DFT results

UMnO4 [Imma, No. 74] was studied in PBEsol+SOC (remark: doubtful: the moment doesn't fit the electron count, so bands are partly filled on this k-mesh), where its maximum local spin moment equals 4.081 μB and its largest single-atom μ_orb (magnitude) equals 0.329 μB.
Within LDA+U, CoAs2O6 [P-31m, No. 162] (remark: not the ground state) is found to have a maximum local spin moment of 2.756 μB. Experiment gives CoAs2O6 (P-31m) an ordered moment of 2.66 μB (for Co, low-temperature neutron powder diffraction).